PbMgSeTe (P3m1) by r2SCAN+rVV10 => mean electron effective mass 0.38 m_e
Ag2MnC2O6 (P21/c) by r2SCAN => largest spin moment on one atom 4.570 μB
HfSi3O8 (Immm) by LDA (remark: doubtful: it includes the strain energy of another functional's geometry) => formation energy -3.18 eV/atom
hafnium niobium sulfide HfNbS4, two-dimensional (2D) nanosheet, +1% in-plane biaxial strain by PBE => work function 5.41 eV
Be8MnZn4 intermetallic (I4/mmm) by PBE => volume 10.6 Å³/atom
SnZrF6, sheet, -1% biaxial strain in its plane by PBEsol => ionization energy 6.95 eV
barium strontium titanium oxide BaSrTi2O6 (Amm2), (010) plane strained biaxially by -1% by PBEsol => volume 12.1 Å³/atom
FeCoNi2 intermetallic (Pmma), using the FePtNi2 cell parameters by AM05 => density of states within about 0.2 eV of the Fermi level 0.884 states/eV per atom, spin polarisation near the Fermi level -64.58 %, largest spin moment on one atom 2.842 μB
cesium sodium fluoride CsNaF2 (R-3m), (0001) plane strained biaxially by +1% by PET-OMAD-S+D3(BJ) (machine-learned potential) => energy relative to the unstrained cell 0.714 meV/atom, mean in-plane stress, positive in tension 0.604 GPa
zinc-blende SiSn by PBE => formation energy 0.15 eV/atom
PtNiAl3 intermetallic (P3m1) by SCAN (remark: doubtful: it includes the strain energy of another functional's geometry) => formation energy -1.01 eV/atom
PbMnI4 (R-3m) by PBE+D3(BJ) => lattice constant a 4.261 Å, lattice constant c 41.83 Å, density 5.830 g/cm³, mean distance to the nearest neighbour 3.065 Å, shortest distance from Pb to its first shell of neighbours 3.204 Å, longest distance from Pb to its first shell of neighbours 3.204 Å
cinnabar-type HgSe, (0001) plane strained biaxially by +0.5% by PBE+D3(BJ) => energy relative to the unstrained cell 0.139 meV/atom, mean in-plane stress, positive in tension 0.197 GPa
hcp Pd (P63/mmc) by PBEsol => density 12.05 g/cm³, mean distance to the nearest neighbour 2.724 Å, lattice constant a 2.724 Å, lattice constant c 4.565 Å, mean distance from the Pd site to its 12 nearest neighbours 2.748 Å; vs expt.: Pd (cubic, Fm-3m): density = 12.02 g/cm³ (293 K)
SiGe5P8 (Pm) by LAK (remark: doubtful: the gap is so narrow that the bands may be inverted) => mean electron effective mass 0.35 m_e
TaW2Mo2 (C2/m), +0.8% biaxial strain in the (001) plane by r2SCAN => lattice constant a 13.26 Å, lattice constant b 4.529 Å, lattice constant c 2.750 Å, density 15.05 g/cm³, mean distance to the nearest neighbour 2.745 Å, shortest distance from Mo to its first shell of neighbours 2.744 Å
potassium lithium iron fluoride K2LiFeF6 (P-3m1) by r2SCAN (remark: doubtful: it includes the strain energy of another functional's geometry) => formation energy -2.92 eV/atom
GaAl4Sb5 (Cm) by PBE0@PBE => calculated smallest direct gap 2.097 eV; vs expt.: Al0.8Ga0.2Sb (alloy, F-43m): band gap = 1.49 eV (300 K, cast ingot, p-type 8.6e17 to 2.8e18 cm-3, optical)
Ag3In3Sn2 intermetallic (Pmm2), under 2 GPa by r2SCAN => lattice constant a 4.477 Å, lattice constant b 6.202 Å, lattice constant c 6.490 Å, density 8.343 g/cm³, mean distance to the nearest neighbour 2.893 Å, shortest distance from Ag to its first shell of neighbours 2.801 Å
Co3Ag (P-6m2) by PET-OMat-S (machine-learned potential) => lowest optical phonon at the zone centre (negative if imaginary) 60.24 cm⁻¹
1T-NiTe2 (P-3m1), biaxially strained by +2% in the (0001) plane, cell otherwise fixed by PBE+D3(BJ) => density of states within about 0.2 eV of the Fermi level 0.535 states/eV per atom, mean Fermi velocity 5.850 10⁵ m/s, energy relative to the unstrained cell 9.841 meV/atom, mean in-plane stress, positive in tension 3.367 GPa
Rh2O3(II)-type In2O3 by PET-OMat-S+D3(BJ) (machine-learned potential) => volume 12.6 Å³/atom; vs expt.: In2O3 (R-3c): volume = 12.61 Å³/atom (diffraction)
niobium molybdenum silicide NbMoSi4 (Cmmm), using the CoMoSi4 cell parameters by PET-OMat-S (machine-learned potential) => shear modulus (Hill average) 154.6 GPa, Young's modulus (Hill average) 386.5 GPa
Ru3Rh (P-6m2), on the lattice of Ru3Co by PBEsol (remark: doubtful) => density of states within about 0.2 eV of the Fermi level 0.769 states/eV per atom, mean Fermi velocity 5.769 10⁵ m/s, Drude plasma energy (mean over directions) 7.913 eV, Drude plasma energy (in the basal plane) 8.376 eV, Drude plasma energy (along c) 6.895 eV, resistivity times mean free path, ρλ (in the basal plane) 4.697 10⁻¹⁶ Ω m²